Computed values

- alpha-Na2MoO4: HSE06 hybrid DFT calculated energy gap 6.13 eV [measured: optical gap 4.57 eV (absorption edge from [F(R)hv]^2 plot, UV-Vis diffuse reflectance)]
- rhombohedral CrBr3 (space group R-3): PBE0 (remark: the highest of several in any direction) ωLO(Γ) 319 1/cm
- hcp Lu: r2SCAN+rVV10 magnetization M 0.57 μB/atom
- perovskite KZnF3: B3LYP (remark: of the electrons alone, at long wavelengths) refractive index 1.48, birefringence δ 0.000 [measured: refractive index 1.53 (at 589 nm)]
- B33 ZrNi (space group Cmcm): vdW-DF-cx enthalpy of formation -0.49 eV/atom [measured: formation enthalpy -97.1 kJ/mol, or -0.503 eV/atom (powder, calorimetry)]
- Ca2MgSi2O7 (space group P-421m): r2SCAN+rVV10 isotropic shear modulus 42.7 GPa, E_iso 112 GPa, polycrystalline Poisson's ratio ν 0.313, c11 163 GPa, c12 89.3 GPa, c13 57.4 GPa [measured: C11 175 GPa (295 K, piezoelectric resonance), C13 66 GPa (295 K, piezoelectric resonance)]
- hexagonal YMnO3 (space group P63cm): vdW-DF2 (remark: in its own antiferromagnetic order) magnetization M 0.00 μB/atom [measured: YMnO3 (hexagonal, P63cm): saturation moment per atom 0.04 μB (in a saturating field, average per Mn over oxygen-deficient strained film on Al2O3 with coexisting ferromagnetic and antiferromagnetic regions, SQUID magnetometry)]
- MnGeP2 chalcopyrite: MS2 (remark: in its own antiferromagnetic order) magnetization M 0.00 μB/atom
- GdScO3 (space group Pnma): HSEsol (remark: of the electrons alone, at long wavelengths) refractive index 2.06, birefringence δ 0.0507 [measured: GdScO3 (Pnma): refractive index 2.17 (film, ellipsometry at 400 nm)]
- wulfenite (PbMoO4): vdW-DF2 calculated direct gap Eg^dir 2.91 eV
- pyrochlore Y2Ti2O7: B3LYP (remark: without LO-TO splitting) highest optical phonon frequency at Γ 781 1/cm
- tetragonal EuSe2 (space group I4/mcm): optB86b-vdW enthalpy of formation -1.44 eV/atom